{"compound": "Zr2V3Mn", "space_group": "R-3m", "method": "MACE-MPA-0 (machine-learned potential)", "isotropic shear modulus μ (Hill approximation) [GPa]": 40.72, "Young's modulus E in the Hill approximation [GPa]": 111.1, "C11 [GPa]": 194.7, "C12 [GPa]": 98.90, "C13 [GPa]": 113.6, "C33 [GPa]": 190.4}
{"compound": "InAl2Sb3", "space_group": "P3m1", "method": "PBE", "isotropic shear modulus μ (Hill approximation) [GPa]": 25.66, "Young's modulus E in the Hill approximation [GPa]": 64.78, "C11 [GPa]": 83.79, "C12 [GPa]": 28.33, "C13 [GPa]": 23.64}
{"compound": "Zn2SeS", "space_group": "P-4m2, tetragonal", "method": "PBEsol", "isotropic shear modulus μ (Hill approximation) [GPa]": 31.33, "Young's modulus E in the Hill approximation [GPa]": 82.14, "C11 [GPa]": 122.9, "C12 [GPa]": 34.89, "C13 [GPa]": 59.43}
{"compound": "ReW3Ta2", "space_group": "Cmm2, orthorhombic", "method": "MACE-MPA-0 (machine-learned potential)", "isotropic shear modulus μ (Hill approximation) [GPa]": 114.2, "Young's modulus E in the Hill approximation [GPa]": 306.2, "Poisson's ratio νH in the Hill approximation": 0.341, "polycrystalline longitudinal sound velocity [km s⁻¹]": 5.072, "polycrystalline shear wave velocity [km s⁻¹]": 2.494, "elastic Debye temperature θD [K]": 327.0}
{"compound": "Fe4C", "space_group": "Pm-3m, cubic", "system": "on the lattice of Fe4N", "method": "PET-OMat-S (machine-learned potential)", "isotropic shear modulus μ (Hill approximation) [GPa]": 41.39, "Young's modulus E in the Hill approximation [GPa]": 115.3, "C11 [GPa]": 281.0, "C12 [GPa]": 127.0, "C44 [GPa]": 26.59, "Poisson's ratio νH in the Hill approximation": 0.392}
{"compound": "AuLi3", "space_group": "Fm-3m, cubic", "method": "PET-OMat-S (machine-learned potential)", "isotropic shear modulus μ (Hill approximation) [GPa]": 9.69, "Young's modulus E in the Hill approximation [GPa]": 26.60, "C11 [GPa]": 36.55, "C12 [GPa]": 33.74, "C44 [GPa]": 25.95, "Poisson's ratio νH in the Hill approximation": 0.372}
{"compound": "PtCo3GeSi3", "space_group": "R3, rhombohedral", "method": "SevenNet-l3i5 (machine-learned potential)", "isotropic shear modulus μ (Hill approximation) [GPa]": 45.48, "Young's modulus E in the Hill approximation [GPa]": 127.1, "C11 [GPa]": 270.8, "C12 [GPa]": 169.5, "C13 [GPa]": 172.9, "C33 [GPa]": 293.1}
{"compound": "PbTiBa2O6", "space_group": "P4/mmm, tetragonal", "method": "SevenNet-0 (machine-learned potential)", "isotropic shear modulus μ (Hill approximation) [GPa]": 75.76, "Young's modulus E in the Hill approximation [GPa]": 187.3, "C11 [GPa]": 218.1, "C12 [GPa]": 65.19, "C13 [GPa]": 66.54, "C33 [GPa]": 232.4}
{"compound": "Al", "space_group": "Fm-3m", "method": "PET-MAD-S 1.6 (machine-learned potential)", "isotropic shear modulus μ (Hill approximation) [GPa]": 31.25, "Young's modulus E in the Hill approximation [GPa]": 83.33, "E − E_hcp [meV atom⁻¹]": -48.13, "Poisson's ratio νH in the Hill approximation": 0.334, "polycrystalline longitudinal sound velocity [km s⁻¹]": 6.668, "polycrystalline shear wave velocity [km s⁻¹]": 3.333, "expt.": "shear modulus 26.1 GPa (fcc, polycrystal), Young's modulus 69 GPa (293 K), Poisson's ratio 0.345 (fcc), longitudinal speed of sound 6300 m/s (typical value), transverse speed of sound 3.04 km/s (approximate)"}
{"compound": "Co7Mo3W3", "space_group": "R3m, rhombohedral", "method": "EAM (force field)", "isotropic shear modulus μ (Hill approximation) [GPa]": 80.22, "Young's modulus E in the Hill approximation [GPa]": 213.2, "C11 [GPa]": 358.1, "C12 [GPa]": 166.6, "C13 [GPa]": 133.7, "C33 [GPa]": 299.9}
{"compound": "Zn3Mg5Se8", "space_group": "R3m, rhombohedral", "method": "MACE-MPA-0+D3(BJ) (machine-learned potential)", "isotropic shear modulus μ (Hill approximation) [GPa]": 43.53, "Young's modulus E in the Hill approximation [GPa]": 109.2, "C11 [GPa]": 131.3, "C12 [GPa]": 45.37, "C13 [GPa]": 45.37, "C33 [GPa]": 130.8}
{"compound": "MoWO6", "space_group": "Fm-3m, cubic", "method": "PET-OMat-S (machine-learned potential)", "isotropic shear modulus μ (Hill approximation) [GPa]": 117.9, "Young's modulus E in the Hill approximation [GPa]": 296.8, "C11 [GPa]": 538.0, "C12 [GPa]": 38.58, "C44 [GPa]": 67.54, "Poisson's ratio νH in the Hill approximation": 0.259}
{"compound": "Bi2O2Se", "space_group": "I4/mmm, tetragonal", "method": "PET-OMAD-S (machine-learned potential)", "isotropic shear modulus μ (Hill approximation) [GPa]": 30.53, "Young's modulus E in the Hill approximation [GPa]": 81.70, "C11 [GPa]": 181.4, "C12 [GPa]": 63.18, "C13 [GPa]": 34.91, "C33 [GPa]": 139.9, "expt.": "Young's modulus 59.9 GPa"}
{"compound": "VTiGe4", "space_group": "F222, orthorhombic", "method": "PET-OMAD-S (machine-learned potential)", "isotropic shear modulus μ (Hill approximation) [GPa]": 92.13, "Young's modulus E in the Hill approximation [GPa]": 222.7}
{"compound": "TaHfVC3", "space_group": "P3m1, trigonal", "method": "PET-OMAD-S (machine-learned potential)", "isotropic shear modulus μ (Hill approximation) [GPa]": 183.1, "Young's modulus E in the Hill approximation [GPa]": 449.8, "maximum phonon frequency at Γ (simulation cell) [cm^-1]": 708.5, "configurational energy relative to the ordered P-3m1 structure containing 33% unlike pairs [meV atom⁻¹]": -3.333}
{"compound": "LaPb2PS6", "space_group": "C2/m, monoclinic", "method": "PET-MAD-S 1.6 (machine-learned potential)", "isotropic shear modulus μ (Hill approximation) [GPa]": 11.98, "Young's modulus E in the Hill approximation [GPa]": 33.38, "Poisson's ratio νH in the Hill approximation": 0.393, "polycrystalline longitudinal sound velocity [km s⁻¹]": 3.564, "polycrystalline shear wave velocity [km s⁻¹]": 1.495, "elastic Debye temperature θD [K]": 174.3}
{"compound": "RhRu3", "space_group": "P-6m2, hexagonal", "method": "PET-MAD-S 1.6 (machine-learned potential)", "isotropic shear modulus μ (Hill approximation) [GPa]": 139.0, "Young's modulus E in the Hill approximation [GPa]": 355.2, "C11 [GPa]": 460.9, "C12 [GPa]": 175.9, "C13 [GPa]": 149.6, "C33 [GPa]": 531.5}
{"compound": "Al3PSb2", "space_group": "Imm2, orthorhombic", "system": "on the lattice of Ga3PSb2", "method": "PBEsol", "isotropic shear modulus μ (Hill approximation) [GPa]": 33.12, "Young's modulus E in the Hill approximation [GPa]": 85.67, "Poisson's ratio νH in the Hill approximation": 0.293, "polycrystalline longitudinal sound velocity [km s⁻¹]": 5.407, "polycrystalline shear wave velocity [km s⁻¹]": 2.925}
{"compound": "W3Ta", "space_group": "R-3m, rhombohedral", "method": "EAM (force field)", "remark": "doubtful: it relaxed to a cell whose proportions differ from the given one's by over 8%", "isotropic shear modulus μ (Hill approximation) [GPa]": 44.05, "Young's modulus E in the Hill approximation [GPa]": 120.0, "C11 [GPa]": 209.9, "C12 [GPa]": 142.8, "C13 [GPa]": 82.32, "C33 [GPa]": 268.1}
{"compound": "NbZr7C4", "space_group": "R3m, rhombohedral", "method": "SevenNet-l3i5 (machine-learned potential)", "isotropic shear modulus μ (Hill approximation) [GPa]": 44.69, "Young's modulus E in the Hill approximation [GPa]": 119.2, "C11 [GPa]": 191.8, "C12 [GPa]": 90.68, "C13 [GPa]": 78.82, "C33 [GPa]": 199.7}
{"compound": "In3P2As", "space_group": "Imm2, orthorhombic", "method": "MACE-MPA-0 (machine-learned potential)", "isotropic shear modulus μ (Hill approximation) [GPa]": 26.15, "Young's modulus E in the Hill approximation [GPa]": 69.03, "Poisson's ratio νH in the Hill approximation": 0.320, "hardness (Vickers, empirical estimate) [GPa]": 3.948, "polycrystalline longitudinal sound velocity [km s⁻¹]": 4.521, "polycrystalline shear wave velocity [km s⁻¹]": 2.326}
{"compound": "Cd3SeTe2", "space_group": "Imm2", "system": "on the lattice of Hg3SeTe2", "method": "LDA", "isotropic shear modulus μ (Hill approximation) [GPa]": 15.84, "Young's modulus E in the Hill approximation [GPa]": 42.53, "Poisson's ratio νH in the Hill approximation": 0.343, "polycrystalline longitudinal sound velocity [km s⁻¹]": 3.370, "polycrystalline shear wave velocity [km s⁻¹]": 1.649, "elastic Debye temperature θD [K]": 173.9}
{"compound": "Ge7Si3", "space_group": "R3m", "method": "Tersoff (force field)", "isotropic shear modulus μ (Hill approximation) [GPa]": 56.98, "Young's modulus E in the Hill approximation [GPa]": 138.8}
{"compound": "wurtzite CdTe", "space_group": "P63mc", "method": "PBEsol", "isotropic shear modulus μ (Hill approximation) [GPa]": 13.72, "Young's modulus E in the Hill approximation [GPa]": 37.01, "C11 [GPa]": 59.98, "C12 [GPa]": 33.66, "C13 [GPa]": 27.50, "expt.": "CdTe (F-43m): shear modulus 14.2 GPa; CdTe (zincblende, F-43m): Young's modulus 37 GPa"}
{"compound": "Au3Pt4", "space_group": "R3m, rhombohedral", "method": "EAM (force field)", "isotropic shear modulus μ (Hill approximation) [GPa]": 34.63, "Young's modulus E in the Hill approximation [GPa]": 96.81, "C11 [GPa]": 221.4, "C12 [GPa]": 138.7, "C13 [GPa]": 117.3, "C33 [GPa]": 231.1}
{"compound": "NbVLi2O6", "space_group": "R-3, rhombohedral", "method": "PBEsol", "isotropic shear modulus μ (Hill approximation) [GPa]": 103.2, "Young's modulus E in the Hill approximation [GPa]": 251.5, "C11 [GPa]": 286.3, "C12 [GPa]": 57.00, "C13 [GPa]": 90.61}
{"compound": "MgO", "space_group": "P42/mnm, tetragonal", "method": "r2SCAN", "isotropic shear modulus μ (Hill approximation) [GPa]": 40.68, "Young's modulus E in the Hill approximation [GPa]": 109.4, "C11 [GPa]": 131.7, "C12 [GPa]": 100.3, "C13 [GPa]": 99.08, "expt.": "MgO (Fm-3m): Young's modulus 310 GPa (ceramic, 298 K); MgO (periclase, Fm-3m): shear modulus 130.8 GPa (single crystal, 298 K, Hill average from single-crystal moduli)"}
{"compound": "VNiSi", "space_group": "F-43m", "method": "SevenNet-l3i5 (machine-learned potential)", "isotropic shear modulus μ (Hill approximation) [GPa]": 50.52, "Young's modulus E in the Hill approximation [GPa]": 142.5, "C11 [GPa]": 318.3, "C12 [GPa]": 239.0, "C44 [GPa]": 59.43}
{"compound": "BP", "space_group": "P63/mmc", "method": "r2SCAN+rVV10", "isotropic shear modulus μ (Hill approximation) [GPa]": 50.09, "Young's modulus E in the Hill approximation [GPa]": 122.2, "C11 [GPa]": 420.6, "C12 [GPa]": 110.3, "C13 [GPa]": -1.11, "C33 [GPa]": 27.26, "expt.": "BP (F-43m): shear modulus 136 GPa, Young's modulus 362 GPa (polycrystal, nanoindentation)"}
{"compound": "AlGa2In2As5", "space_group": "R3m, rhombohedral", "method": "PET-OMat-S (machine-learned potential)", "isotropic shear modulus μ (Hill approximation) [GPa]": 30.67, "Young's modulus E in the Hill approximation [GPa]": 77.56}
{"compound": "BaSrNb2O6", "space_group": "Fm-3m", "method": "SevenNet-l3i5 (machine-learned potential)", "isotropic shear modulus μ (Hill approximation) [GPa]": 74.18, "Young's modulus E in the Hill approximation [GPa]": 194.2, "Poisson's ratio νH in the Hill approximation": 0.309, "polycrystalline longitudinal sound velocity [km s⁻¹]": 6.685, "polycrystalline shear wave velocity [km s⁻¹]": 3.517, "elastic Debye temperature θD [K]": 485.4}
{"compound": "YSc2InN4", "space_group": "Cccm", "method": "PET-MAD-S 1.6+D3(BJ) (machine-learned potential)", "isotropic shear modulus μ (Hill approximation) [GPa]": 125.2, "Young's modulus E in the Hill approximation [GPa]": 305.0, "maximum phonon frequency at Γ (simulation cell) [cm^-1]": 671.4, "energy per atom referenced to the I4/mmm atomic arrangement [meV atom⁻¹]": -18.15}